First-principles data

[GGA-PBE] Pt2S2SeTe (space group Cm, monoclinic), -2% uniaxial strain along [010]: calculated band-gap energy = 0.0 eV
[GGA-PBEsol] CrW2CN2 (space group Amm2), -1% uniaxial strain along [100]: calculated band-gap energy = 0.0 eV
[PBE+D3] PbSnO3 (space group R32, rhombohedral): calculated band-gap energy = 1.4 eV [measured: PbSnO3 (Fd-3m): band gap 2.8 eV (powder, UV-vis diffuse reflectance)]
[GGA-PBEsol] CsCl-type TlBr (space group Pm-3m): calculated band-gap energy = 1.6 eV [measured: band gap 2.68 eV (CsCl type, indirect)]
[GGA-PBE] Sr3NbZr2O9 (space group P4/mmm, tetragonal): calculated band-gap energy = 0.0 eV
[GGA-PBE] WHfO4 (space group Cmmm, orthorhombic), at 8 GPa: calculated band-gap energy = 0.0 eV
[HSE06@PBE] MoSeTe (space group P-6m2, hexagonal): calculated band-gap energy = 1.1 eV
[GW (G0W0@PBE)] rocksalt NaBr (space group Fm-3m, cubic), +3% uniaxial strain along [001], other dimensions held: calculated band-gap energy = 6.3 eV [measured: unstrained NaBr (NaCl structure, Fm-3m): band gap 7.5 eV]
[MS2] TaNbVN3 (space group P3m1), +1% uniaxial strain along [1-100]: calculated band-gap energy = 0.0 eV
[GGA-PBE] AsInP2 (space group Cm, monoclinic): calculated band-gap energy = 0.0 eV
[r²SCAN] Sc2GeHfO7 (space group Cm): calculated band-gap energy = 5.0 eV
[r²SCAN] Sr2TiNbSe6 (space group P-3m1, trigonal), on the lattice of Ba2TiNbSe6: calculated band-gap energy = 0.0 eV
[PBE0] Cu2WS2Se2 (space group Fmm2), +1.6% uniaxial strain along [010]: calculated band-gap energy = 2.6 eV
[HSE] ZrSiS (space group P4/nmm), +1.6% biaxial strain in the (110) plane: calculated band-gap energy = 0.0 eV [measured: unstrained ZrSiS (tetragonal layered, P4/nmm): band gap 0 eV (metallic, no gap)]
[DFT-LDA] GaAl2BAs4 (space group Cm), +2.4% uniaxial strain along [100]: calculated band-gap energy = 0.3 eV
[AM05] Na2Ba3Sr3 (space group R3m, rhombohedral): calculated band-gap energy = 0.0 eV
[HSE] OsRuAs4 (space group P2/m), +0.75% uniaxial strain along [001] (remark: doubtful: the step to a band edge, which was taken from another method's bands, may not hold here): calculated band-gap energy = 1.2 eV
[GGA-PBE] KP2 (space group Fd-3m, cubic): calculated band-gap energy = 0.0 eV
[HSEsol] LiF2, nanosheet: calculated band-gap energy = 0.0 eV
[GGA-PBEsol] Ga5P2As2Sb (space group I-4m2, tetragonal), +2.4% biaxial strain in the (001) plane: calculated band-gap energy = 0.4 eV
[GGA-PBE] MgSc2V2Cd (space group Cmmm, orthorhombic), +1.6% biaxial strain in the (001) plane: calculated band-gap energy = 0.0 eV
[DFT-LDA] In2GaAl3As6 (space group Cm, monoclinic): calculated band-gap energy = 0.8 eV
[HSE06@PBE] MgSnSe2 (space group Pmn21, orthorhombic) (remark: doubtful: the cell's symmetry or starting geometry may have kept it from a lower structure): calculated band-gap energy = 1.2 eV
[GGA-PBEsol] TiWN (space group P4/nmm, tetragonal): calculated band-gap energy = 0.0 eV
[HSE06@PBE] WMoSe4 (space group P-6m2, hexagonal): calculated band-gap energy = 1.3 eV [measured: Mo0.5W0.5Se2 (monolayer, P63/mmc): optical gap 1.57 eV (monolayer, 300 K, photoluminescence)]
[GGA-PBE] PbSi7C4Ge4 (space group P3m1, trigonal), at 5 GPa: calculated band-gap energy = 0.0 eV
[r²SCAN] wurtzite InN (space group P63mc) (remark: doubtful: so small a gap may close between the k-points): calculated band-gap energy = 0.1 eV [measured: band gap 0.7 eV (photoluminescence)]
[GW (G0W0@PBE)] K2ClBr (space group R-3m), +0.5% biaxial strain in the (0001) plane: calculated band-gap energy = 7.3 eV
[PBE+D3(BJ)] HfPtS4 (space group P2/m, monoclinic), -4.5% uniaxial strain along [001]: calculated band-gap energy = 0.5 eV
[GGA-PBEsol] Mn2P2S3Te3, sheet, +1% biaxial strain in its plane: calculated band-gap energy = 0.0 eV
[PBEsol+D3(BJ)] InGaAsSb (space group Pmm2), -0.75% biaxial strain in the (010) plane: calculated band-gap energy = 0.0 eV
[HSE06@PBE] ilmenite NaSbO3 (space group R-3), +2.4% biaxial strain in the (0001) plane: calculated band-gap energy = 3.8 eV [measured: unstrained NaSbO3 (ilmenite, R-3): band gap 3.6 eV]